Simulation summary

Within HSE06, a neutral Se-on-As antisite (site 2 of 2) in Y8As4PSe3 in R-3m (32-atom cell) is found to have a density of states within about 0.4 eV of the Fermi level of 0.274 states/eV per atom. GaNbO4 in I4_1md, #109 was studied in HSE06, where its volume equals 10.8 Å³/atom. As measured, GaNbO4 (C2) has a volume of 12.59 Å³/atom (diffraction).